{"compound": "MgIn2Se4", "space_group": "P-42m", "method": "PBEsol", "volume [Å³/atom]": 28}
{"compound": "Mg3BeN2O", "space_group": "P4/mmm", "method": "r2SCAN", "energy of formation [eV/atom]": -1.5}
{"compound": "monoclinic Ba₂PbS₄Sr", "space_group": "No. 10", "system": "fixed Ba₂SrCaS₄ cell", "method": "HSE06", "remark": "doubtful", "mean electron mass [m_e]": 0.46}
{"compound": "orthorhombic Co₅Fe₅NiPt", "space_group": "No. 44", "system": "(001) in-plane biaxial strain of -0.5%", "method": "MACE-MPA-0 (machine-learned potential)", "volume [Å³/atom]": 12}
{"compound": "tetragonal GaMoZr₄", "space_group": "No. 124", "method": "PBEsol", "calculated band gap [eV]": 0.0}
{"compound": "tetragonal NbV₅W₄", "space_group": "No. 123", "system": "fixed NbW₄Mo₅ cell", "method": "r2SCAN+rVV10", "calculated band gap [eV]": 0.0}
{"compound": "hexagonal C₃NSc₅", "space_group": "No. 186", "method": "r2SCAN", "remark": "doubtful: the result may have an error that comes from the set-up or the analysis", "mean distance from the Sc site to its first shell of neighbours [Å]": 2.177}
{"compound": "rhombohedral OZr₃", "space_group": "No. 167", "system": "+2.25% uniaxial deformation along [112̄0], cell otherwise fixed", "method": "r2SCAN+SOC", "density of states within about 0.2 eV of the Fermi level [states/eV per atom]": 0.397, "energy relative to the unstrained cell [meV/atom]": 5.929, "uniaxial stress, positive in tension [GPa]": 4.619}
{"compound": "orthorhombic Al₂CoDy", "space_group": "No. 63", "method": "PET-OMat-S (machine-learned potential)", "energy of formation [eV/atom]": -0.5}
{"compound": "monoclinic C₃Nb₅TaTe₆", "space_group": "No. 8", "system": "fixed TaNb₅C₃Se₆ cell", "method": "rVV10", "density of states within about 0.4 eV of the Fermi level [states/eV per atom]": 0.337, "Poisson's ratio (Hill average)": 0.301}
{"compound": "o-hafnium oxide", "space_group": "No. 29", "system": "under uniaxial strain of -0.75% in the [001] direction", "method": "B1WC", "calculated smallest direct gap [eV]": 6.078, "expt.": "unstrained HfO2 (monoclinic, P21/c): smallest direct gap = 5.61 eV (powder, 300 K, diffuse reflectance)"}
{"compound": "BaCdTiSe4", "space_group": "P21/m", "system": "+2% biaxial strain in the (100) plane, other dimensions held", "method": "EV93", "remark": "doubtful", "mean electron mass [m_e]": 2.95}